## Sr2ZrRuO6 (space group P4/mmm)
SevenNet-0 (machine-learned potential) results
remark: not the ground state
volume per atom: 13.8 A^3/atom

## GeTiO₃ (space group P4mm, tetragonal)
GW (G₀W₀@PBEsol) results
calculated minimum direct band gap: 4.257 eV

## Ti₂Zr₂MoC₅ (space group R3m, rhombohedral), +3% biaxial strain in the (0001) plane
RPBE results
DOS within ~0.2 eV of EF: 0.286 states/eV per atom

## CdHgTe2 (space group P-4m2)
PBE+D3 results
remark: without LO-TO splitting
ω_max(Γ): 148 cm⁻¹

## Ta₂Nb₂VN₅ (space group C2/m, monoclinic)
PBE results
volume per atom: 10.6 A^3/atom

## SnPbO2 (space group Cmc21)
MS2 results
remark: doubtful
average electron effective mass: 0.26 m_0

## PbZnTe₂ (space group R3̄m, rhombohedral)
PBEsol results
DOS within ~0.2 eV of EF: 0.207 states/eV per atom
Fermi-surface average of vF: 6.066 10⁵ m/s

## Cu₆AsPO₈ (space group P23, cubic)
PBEsol results
volume per atom: 10.9 A^3/atom

## SrPbHf2O6 (space group P4/nbm)
MACE-MPA-0 (machine-learned potential) results
volume per atom: 14.1 A^3/atom

## HgS (space group P3121), at 2 GPa
optB88-vdW results
volume per atom: 21.3 A^3/atom
observed: HgS (P3221) at ambient pressure: volume = 23.55 Å³/atom (diffraction)

## In₄Se₃S (space group P6̄m2, hexagonal)
PET-OMAD-S+D3(BJ) (machine-learned potential) results
formation energy per atom: -0.46 eV/atom

## InAl₂P₃ (space group P3m1, trigonal), on the lattice of InAl2As3
PET-OMAD-S (machine-learned potential) results
C44: 31.20 GPa
VRH Poisson's ratio: 0.197
longitudinal wave speed cL in a polycrystal: 5.655 km s⁻¹
polycrystalline transverse sound velocity: 3.474 km s⁻¹
Debye characteristic temperature from elastic data: 392.6 K

## 1T-PtSe2 (space group P-3m1), -1% biaxial strain in the (0001) plane
PBE+D3(BJ) results
min. optical phonon freq. at Γ (imag. as negative): 162.6 cm⁻¹

## B20 RuSi, -1.5% uniaxial strain along [111]
PBE results
min. optical phonon freq. at Γ (imag. as negative): 159.7 cm⁻¹

## TiTaAlC (space group P6̄m2, hexagonal), at 8 GPa
PBEsol results
DOS within ~0.2 eV of EF: 0.323 states/eV per atom

## NaAuC₂N₂ (space group R3̄, rhombohedral), at 10 GPa
r2SCAN results
remark: doubtful
hole conductivity effective mass (directional harmonic mean): 0.085 m_0

## Ga₇AlP₈ (space group P3m1, trigonal), -1% biaxial strain in the (0001) plane
HSE06@PBE results
calculated minimum direct band gap: 2.424 eV

## CdSn₂O₅ (space group Cmcm, orthorhombic)
PBE results
remark: doubtful
hole conductivity effective mass (directional harmonic mean): 1.301 m_0

## SnGeSi4N8 (space group Pm), +1.2% uniaxial strain along [100]
GFN1-xTB (tight binding) results
average electron effective mass: 1.46 m_0

## Cu2Mn2AsSb (space group P4mm)
PBE results
DOS within ~0.2 eV of EF: 0.357 states/eV per atom
near-EF spin polarization: -2.25 %
largest on-site spin moment: 3.233 μB

## BaRu₂Sb₂S (space group P4/mmm, tetragonal)
PBE results
magnetic moment: 0.23 μ_B/atom

## Mg₂AgSn₂ (space group I4₁/amd, tetragonal), +1.5% biaxial strain in the (100) plane
PBEsol results
DOS within ~0.2 eV of EF: 0.425 states/eV per atom
⟨σ∥⟩ (tension positive): 1.097 GPa

## LiNbO3-type TiFeO₃, +2.25% biaxial strain in the (0001) plane
LDA results
remark: doubtful
DOS within ~0.2 eV of EF: 0.447 states/eV per atom
near-EF spin polarization: -99.99 %

## wurtzite MgTe, +0.5% biaxial strain in the (0001) plane
PBE results
average electron effective mass: 0.17 m_0